DFT results

formula, space group, case, method, remark, result, experimental value
ordered CsGe0.5Si0.5, I-4c2, -, r²SCAN, -, bulk modulus 15 GPa, -
Rb2GeH2(001) surface, P-1, -, r²SCAN, -, work function 2.3 eV, -
Ni2(PO4)F, P21/c, -, r2SCAN+U, -, theoretical band gap 3.2 eV, -
CaMgZn4Al4Ge4, P3m1, -, "phonons alone in r2SCAN, at 300 K", -, mean free path of electrons at 300 K in r2SCAN 20.8 nm, -
IrTe3, P21/c, -, "Meep, on r2SCAN+rVV10 with the gap of HSE06", -, wire-grid extinction ratio at 365 nm 39.0 dB; wire-grid transmittance at 365 nm 63 %, -
Mg3Se4, P-421m, -, r2SCAN+rVV10, -, net moment 0.0 μB per atom, -
LaPtSb, F-43m, -, r²SCAN, -, density 9.47 g/cm³; energy above competing phases 43 meV/atom; cohesive energy 5.35 eV/atom, -
Ta4C3P, P63/mmc, -, r2SCAN+rVV10, -, shear modulus 198 GPa; Young's modulus 486 GPa, -
ZrW2N4, Pmc21, -, r²SCAN, -, density 10.72 g/cm³; energy above competing phases 42 meV/atom; cohesive energy 6.91 eV/atom, -
CsK2Sb, Fm-3m, "(111) surface, another cut", r2SCAN+rVV10, may be polar, surface energy 0.4 J/m², -
CeTa3S6, P6322, -, r²SCAN, -, volume 21 Å³ per atom, -
LuHf3NiRh3Bi4, R3m, -, r2SCAN+rVV10, -, density 12.41 g/cm³; energy above competing phases 15 meV/atom; cohesive energy 5.48 eV/atom, -
ordered In1.5Al0.5S3, I41/amd, -, r²SCAN, -, volume 23 Å³ per atom, -
RbNbS2, P63/mmc, "wavelength: 850, thickness: 1500, diameter: 20, bias: 2, gap: HSE06, bands: hse06", "a photodiode's simulation (drift-diffusion, with HSE06's gap and carriers and r2SCAN+rVV10's spectrum)", -, quantum efficiency at 850 nm 0.00 %; bandwidth-efficiency product 0.00 GHz, -
V2SiAs, P-6m2, -, r²SCAN, -, net moment 0.0 μB per atom, -
Na2TaNbO4, P-6m2, -, r²SCAN, -, density 7.34 g/cm³; energy above competing phases 9 meV/atom; cohesive energy 5.94 eV/atom, -
CaMnSb3, Pbcm, -, r²SCAN, -, energy of formation -0.5 eV per atom, -
ordered Ge0.5Si0.5As, R3m, -, r2SCAN+rVV10, -, net moment 0.0 μB per atom, -
KCu2Se2, I4/mmm, -, r2SCAN+rVV10, -, volume 21 Å³ per atom, KCu2Se2 (Fmmm): volume = 21.91 Å³/atom (diffraction)
aluminum arsenate(110) surface, I41md, -, r²SCAN, -, surface energy 1.1 J/m², -
LuZnF5, C2/c, -, r²SCAN, -, theoretical least direct gap 5.49 eV, -
TiTaO4, I-4m2, -, GGA-PBEsol, the magnetic order is undecided, largest atomic moment 0.44 μB; magnetisation 0.12 T; size of the spin polarisation at Fermi level 86 %; lead of parallel spins over the best other order 3 meV per magnetic atom, -
Cs2CdSiO4, C2221, -, HSE06, -, theoretical band gap 4.5 eV, -
Fe6GeTe4Se4, C222, -, r²SCAN, -, shear modulus 12 GPa; Young's modulus 30 GPa, -